DFT results

Calculations on Ag1 Cr1 Te2 in R3m with LDA (remark: without LO-TO splitting) yield a highest Γ-point phonon frequency of 226 cm⁻¹. With PET-OMat-S (machine-learned potential), we obtain for Co1 Si4 Ta1 Ti2 in Pmmm (remark: without LO-TO splitting) a highest Γ-point phonon frequency of 428 cm⁻¹. Calculations on elemental tin in I4/mmm with r2SCAN (remark: without LO-TO splitting) yield a highest Γ-point phonon frequency of 199 cm⁻¹. As measured, Sn (β-Sn, I41/amd) has a highest zone-centre phonon of 126.6 cm⁻¹ (Γ5 mode, zero-pressure value of fit to pressure data, Raman spectroscopy). With PBEsol, we obtain for As1 Cd1 P1 Ti1 in R3m (+1% isotropic strain within the (0001) plane) (remark: without LO-TO splitting) a highest Γ-point phonon frequency of 426 cm⁻¹. With PET-OMat-S (machine-learned potential), we obtain for Al4 Cu4 Pd1 Sn1 in Cm (remark: without LO-TO splitting) a highest Γ-point phonon frequency of 370 cm⁻¹. Calculations on Hf1 O6 Sr2 Ti1 in Pmm2 with SevenNet-l3i5+D3(BJ) (machine-learned potential) (remark: without LO-TO splitting) yield a highest Γ-point phonon frequency of 767 cm⁻¹. With PBEsol+D3, we obtain for Cd1 Te2 Zn1 in P3m1 (+1.5% isotropic strain within the (0001) plane) (remark: without LO-TO splitting) a highest Γ-point phonon frequency of 189 cm⁻¹. With PBEsol, we obtain for MgZnO2 in P3m1 (+1.5% biaxial strain in the (0001) plane, other dimensions held) (remark: without LO-TO splitting) a highest Γ-point phonon frequency of 508 cm⁻¹. Calculations on lithium zinc phosphide in F-43m (same cell size and shape as LiZnAs) with LDA (remark: without LO-TO splitting) yield a highest Γ-point phonon frequency of 327 cm⁻¹. In experiments on unstrained LiZnP (F-43m), the highest zone-centre phonon is 363 cm⁻¹ (Raman scattering). With PBEsol, we obtain for a two-dimensional crystal of tantalum(IV) sulfide (under an in-plane biaxial strain of +4%) (remark: without LO-TO splitting) a highest Γ-point phonon frequency of 383 cm⁻¹. Calculations on L10 NiFe in P4/mmm with EAM (force field) (remark: without LO-TO splitting) yield a highest Γ-point phonon frequency of 512 cm⁻¹. Calculations on Zn3 Zr1 in Pm-3m with PBE (remark: without LO-TO splitting) yield a highest Γ-point phonon frequency of 211 cm⁻¹. With PET-OMat-S (machine-learned potential), we obtain for Bi1 Mg1 Sb1 Sc1 in P4/nmm (remark: without LO-TO splitting) a highest Γ-point phonon frequency of 242 cm⁻¹. Calculations on NBT in P4mm with PBEsol (remark: without LO-TO splitting) yield a highest Γ-point phonon frequency of 790 cm⁻¹. Calculations on C2 Si1 V1 in P63mc with PBEsol (remark: without LO-TO splitting) yield a highest Γ-point phonon frequency of 769 cm⁻¹. Calculations on HfOs in Pm-3m (-2% biaxial strain in the (111) plane) with PBE (remark: without LO-TO splitting) yield a highest Γ-point phonon frequency of 165 cm⁻¹.